Simulation summary

Within r2SCAN, BaSrAg2Zn2 (space group P-3m1) is found to have an a-axis lattice constant of 4.636 Å and a unit-cell edge length c of 8.851 Å.
Within r2SCAN, the point defect W_{Zr} (site 1 of 2) in HfZr2TiN4 (space group P4mm) (sublattice concentration 1/8) is found to have an a-axis lattice constant of 3.171 Å, a unit-cell edge length c of 8.950 Å, a mean dopant–neighbour distance over the 6 closest atoms of 2.233 Å and a change in cell volume per atom of -1.288 %.
FeCo2Ni (space group P3m1) was studied in PBEsol (remark: doubtful), where its a-axis lattice constant equals 2.451 Å and its unit-cell edge length c equals 23.88 Å.
Within r2SCAN, chalcopyrite cadmium tin phosphide (space group I-42d) is found to have an a-axis lattice constant of 5.932 Å and a unit-cell edge length c of 11.60 Å. In the lab, it shows a = 5.9, c = 11.52 Å.
Within r2SCAN, MgIn2SnAs4 (space group I-42m) is found to have an a-axis lattice constant of 6.104 Å and a unit-cell edge length c of 12.05 Å.
Ni substituting for Au in CaAu4Cd2 (space group I4/mmm) (1 in 16) was studied in r2SCAN, where its a-axis lattice constant equals 7.121 Å, its unit-cell edge length c equals 5.537 Å, its mean dopant–neighbour distance over the 11 closest atoms equals 2.920 Å and its change in cell volume per atom equals -1.260 %.
CaY2InN (space group P4/mmm) was studied in r2SCAN, where its a-axis lattice constant equals 4.828 Å and its unit-cell edge length c equals 4.845 Å.
SrCoSi (space group P4/nmm) was studied in r2SCAN, where its a-axis lattice constant equals 3.892 Å and its unit-cell edge length c equals 9.064 Å.
Within r2SCAN, Cd4HgS3Se2 (space group Cm) is found to have an a-axis lattice constant of 7.348 Å, a b-axis lattice constant of 4.242 Å and a unit-cell edge length c of 17.48 Å.
Within r2SCAN, As substituting for Te in Li2PdTeO6 (space group R3) (1 in 4) is found to have an a-axis lattice constant of 5.087 Å, a unit-cell edge length c of 14.22 Å, a mean dopant–neighbour distance over the 6 closest atoms of 1.840 Å and a change in cell volume per atom of -1.809 %.
BeHg4Se3S2 (space group Imm2) was studied in r2SCAN, where its a-axis lattice constant equals 4.100 Å, its b-axis lattice constant equals 4.054 Å, its unit-cell edge length c equals 30.53 Å, its volumetric mass density equals 7.281 g/cm^3, its average nearest-neighbour interatomic distance equals 2.513 Å and its average nearest-neighbor distance around S (CN = 4) equals 2.487 Å.
Within r2SCAN, C substituting for N (site 5 of 7) in Al3B4N7 (space group R3m) (14.3% C) is found to have an a-axis lattice constant of 2.800 Å, a unit-cell edge length c of 49.28 Å, a d_avg (doped site to nearest atom) of 1.584 Å and a change in cell volume per atom of 1.476 %.
Within PBEsol, Li3LaAg4 (space group C2/m) is found to have an a-axis lattice constant of 7.809 Å, a b-axis lattice constant of 4.507 Å, a unit-cell edge length c of 9.028 Å, a volumetric mass density of 6.452 g/cm^3, an average nearest-neighbour interatomic distance of 2.698 Å and an average nearest-neighbor distance around Ag (CN = 10) of 2.875 Å.
Mo substituting for Zr in ZrO2 (space group P42/nmc) (1 in 8) was studied in HSE06, where its a-axis lattice constant equals 3.594 Å, its unit-cell edge length c equals 5.082 Å, its mean dopant–neighbour distance over the 4 closest atoms equals 1.978 Å and its change in cell volume per atom equals -2.052 %.
The point defect Bi_{Se} (site 2 of 6) in HfPt3Se6Te2 (space group P3m1) (sublattice concentration 1/18) was studied in r2SCAN+D3(BJ), where its a-axis lattice constant equals 3.820 Å, its unit-cell edge length c equals 22.30 Å, its mean dopant–neighbour distance over the 3 closest atoms equals 2.758 Å and its change in cell volume per atom equals 0.631 %.
A substitutional vanadium impurity at the Ti site in TiNi7 (space group Fm-3m) (sublattice concentration 1/4) was studied in r2SCAN, where its a-axis lattice constant equals 7.042 Å, its mean dopant–neighbour distance over the 12 closest atoms equals 2.462 Å and its change in cell volume per atom equals -0.597 %.
Within r2SCAN, SrBeAsH (space group P4/nmm) is found to have an a-axis lattice constant of 3.908 Å and a unit-cell edge length c of 8.947 Å.
Within r2SCAN, Fr2LaAgBr6 (space group Fm-3m) is found to have an a-axis lattice constant of 11.55 Å.
Within r2SCAN, Ti3Nb2Cr2 (space group C2/m) is found to have an a-axis lattice constant of 10.04 Å, a b-axis lattice constant of 3.093 Å, a unit-cell edge length c of 7.117 Å, a volumetric mass density of 6.614 g/cm^3, an average nearest-neighbour interatomic distance of 2.616 Å and an angle β between the conventional lattice vectors a and c of 100.1 deg.
Mg substituting for Sb (site 2 of 3) in a sheet of BiSb3SeTe5 (1 in 6) was studied in r2SCAN, where its a-axis lattice constant equals 4.251 Å, its b-axis lattice constant equals 7.395 Å, its thickness between the outermost atoms equals 7.475 Å, its mean dopant–neighbour distance over the 6 closest atoms equals 2.994 Å and its relative change in area per atom equals -0.937 %.
Ca2NH (space group R-3m) was studied in r2SCAN, where its a-axis lattice constant equals 3.557 Å and its unit-cell edge length c equals 17.48 Å.
Within r2SCAN, the point defect Pt_{Zn} in zincblende zinc sulfide (space group F-43m) (sublattice concentration 1/16) is found to have an a-axis lattice constant of 5.395 Å, a mean dopant–neighbour distance over the 4 closest atoms of 2.383 Å and a change in cell volume per atom of 0.354 %.
H2CoO2 (space group P-3m1) was studied in r2SCAN+rVV10, where its a-axis lattice constant equals 3.120 Å, its unit-cell edge length c equals 4.511 Å, its volumetric mass density equals 4.058 g/cm^3, its average nearest-neighbour interatomic distance equals 1.192 Å and its mean interlayer spacing ⟨d⟩ equals 4.511 Å. In experiments on H2CoO2 (P-3m1), a = 3.173, c = 4.64 Å (β, CdI2 type, X-ray diffraction) and the density is 3.81 g/cm³ (β, C6 type).
Ca3NTe (space group Pm-3m) was studied in r2SCAN, where its a-axis lattice constant equals 4.855 Å.
Pb3SSeTe (space group P3m1) was studied in r2SCAN, where its a-axis lattice constant equals 4.405 Å and its unit-cell edge length c equals 21.55 Å.
W4Ni9 (space group R-3m) was studied in r2SCAN, where its a-axis lattice constant equals 4.625 Å and its unit-cell edge length c equals 25.06 Å.
Ga2S2Se (space group I4_1md) was studied in r2SCAN, where its a-axis lattice constant equals 6.905 Å and its unit-cell edge length c equals 10.48 Å.
Within r2SCAN, the point defect Y_{Zr} in Rb2ZrCl4Br2 (space group C2/m) (sublattice concentration 1/4) is found to have an a-axis lattice constant of 12.72 Å, a b-axis lattice constant of 7.434 Å, a unit-cell edge length c of 7.433 Å, a mean dopant–neighbour distance over the 6 closest atoms of 2.669 Å and a change in cell volume per atom of 0.390 %.
Within r2SCAN+D3(BJ), Sb substituting for Ta (13-fold site) in Ta2Se (space group P4/nmm) (12.5% Sb) is found to have an a-axis lattice constant of 3.430 Å, a unit-cell edge length c of 9.759 Å, a mean dopant–neighbour distance over the 13 closest atoms of 3.023 Å and a change in cell volume per atom of 2.153 %.
Sc2RuIrZn2 (space group Pm) was studied in r2SCAN, where its a-axis lattice constant equals 3.347 Å, its b-axis lattice constant equals 4.354 Å, its unit-cell edge length c equals 6.757 Å, its volumetric mass density equals 8.946 g/cm^3, its average nearest-neighbour interatomic distance equals 2.692 Å and its average nearest-neighbor distance around Sc (CN = 12) equals 2.874 Å.
Ti substituting for Y (next to 12 Si) in Y2PtSi3 (space group P6/mmm) (1 in 8) was studied in r2SCAN, where its a-axis lattice constant equals 8.069 Å, its unit-cell edge length c equals 4.051 Å, its mean dopant–neighbour distance over the 12 closest atoms equals 3.039 Å and its change in cell volume per atom equals -2.321 %.
Co6NiGe4 (space group P3m1) was studied in PBEsol, where its a-axis lattice constant equals 3.917 Å and its unit-cell edge length c equals 9.790 Å.